Computed values

1. CuBiNCl [R3m]: rev-vdW-DF2 a-axis lattice constant 3.535 angstrom, c 19.57 angstrom, theoretical density 7.573 g/cm³, mean distance to the closest neighbouring atom 2.368 angstrom
2. titanium tetrabromide [C2/c], -2.4% equibiaxial strain in (001): r²SCAN+D3(BJ) a-axis lattice constant 11.98 angstrom, cell parameter along the b axis 7.358 angstrom, c 6.384 angstrom, theoretical density 4.336 g/cm³, mean distance to the closest neighbouring atom 2.414 angstrom, shortest bond length from Ti to its first coordination sphere 2.340 angstrom; vs lab value: unstrained TiBr4 (β, Pa-3): density = 3.37 g/cm³ (298 K)
3. MnCu2Al Heusler alloy [Fm-3m]: DFT (LDA) net magnetic moment μ 0.81 Bohr magnetons per atom; vs lab value: saturation moment per atom = 1.03 μB (Heusler, 0 K)
4. Sn2HfS6 [P-3m1], -3% biaxial strain in the (0001) plane, other dimensions held: r²SCAN+D3(BJ) mean distance to the closest neighbouring atom 2.527 angstrom, shortest bond length from Hf to its first coordination sphere 2.514 angstrom, longest Hf–neighbour distance in the first coordination sphere 2.514 angstrom
5. ZrHf3O8 [P-4m2]: DFT-PBEsol effective mass of electrons 0.70 m_0
6. β-NiZn [Pm-3m]: DFT-PBEsol theoretical density 8.978 g/cm³, mean distance to the closest neighbouring atom 2.461 angstrom, a-axis lattice constant 2.842 angstrom, mean distance between the nickel site and the 8 closest atoms 2.461 angstrom; vs lab value: a = 2.914 Å (β, CsCl type, high-temperature phase)
7. TaOCl3 [P42/mnm], at 1.5 GPa: r²SCAN+rVV10 effective mass of electrons 1.04 m_0
8. Cd3Zn5 [Pmm2]: PET-MAD-S 1.6 (machine-learned potential) (remark: doubtful: it relaxed to a cell whose proportions differ from the given one's by over 8%) cell volume per atom 17.1 Å^3/atom
9. NaAuC2N2 [R-3], +1% biaxial strain in the (0001) plane: r²SCAN+D4 (remark: doubtful) hole eff. mass (directional harmonic avg.) 0.418 m_0
10. Li3CoAl9Si5 [P-62m]: DFT-PBE cell volume per atom 16.1 Å^3/atom
11. BeIn2P2S [P-6m2]: DFT-PBE ΔE_f -0.02 eV atom⁻¹
12. δ-titanium nitride: DFT-r2SCAN C44 178.7 GPa, Poisson's ratio (Voigt–Reuss–Hill average) 0.224, polycrystalline longitudinal sound velocity 10.22 km/s, polycrystalline transverse sound velocity 6.097 km/s, Θ_D (elastic) 947.7 K; vs lab value: C44 = 163 GPa (cubic), Poisson's ratio = 0.25, longitudinal speed of sound = 9.4 km/s (Brillouin scattering), transverse speed of sound = 5.72 km/s (Brillouin scattering), Debye temperature = 636 K (rock-salt (B1))
13. wurtzite GaN [P63mc]: DFT-PBE Voigt–Reuss–Hill shear modulus 104.0 GPa, E_VRH 260.7 GPa, C11 329.0 GPa, C12 118.9 GPa, C13 82.13 GPa; vs lab value: shear modulus = 118 GPa, Young's modulus = 287 GPa (wurtzite), C11 = 390 GPa (wurtzite), C12 = 145 GPa (single crystal, 300 K), C13 = 106 GPa (single crystal, 300 K)
14. NiO, sheet, on the lattice of SnO: RPBE (remark: doubtful) electron work function 4.49 eV
15. Sn3CdO4 [P4mm], constrained to the Sn3MgO4 lattice: rVV10 mean distance to the closest neighbouring atom 2.238 angstrom, mean distance between the cadmium site and the 4 closest atoms 2.214 angstrom
16. La3Sn [Pm-3m]: DFT-PBEsol bulk modulus B_0 49 GPa
17. AlBN2 [P3m1]: RPBE (remark: without LO-TO splitting) ω_max(Γ) 1008 cm⁻¹
18. BaB2ZrO6 [R-3], -1% equibiaxial strain in (0001): DFT-PBEsol calculated band gap E_g 4.52 eV
19. wurtzite cadmium telluride [P63mc], +1% strain along the [1-100] axis, no transverse cell relaxation: DFT-PBEsol hole eff. mass (directional harmonic avg.) 0.163 m_0, strain energy 0.521 meV atom⁻¹, uniaxial normal stress (compression negative) 0.613 GPa; vs lab value: unstrained CdTe (zincblende, F-43m): hole mass = 0.63 m_e (300 K)
20. Sc2SnSiO7 [Cm]: DFT-PBE mean distance between the tin site and the 4 closest atoms 1.979 angstrom
21. Fe3PtNi4 [R-3m]: MACE-MPA-0 (machine-learned potential) Voigt–Reuss–Hill shear modulus 80.16 GPa, E_VRH 211.0 GPa, C11 307.8 GPa, C12 129.2 GPa, C13 118.3 GPa, C33 375.1 GPa
22. 4H-silver [P63/mmc]: PET-OMAD-S (machine-learned potential) (remark: without LO-TO splitting) ω_max(Γ) 176 cm⁻¹
23. Sc2Ge2Se5 [P-3m1]: DFT-HSE06 calculated band gap E_g 1.20 eV
24. Cd3HgTe4 [P-43m], at 4 GPa: Stillinger-Weber (force field) cell volume per atom 31.2 Å^3/atom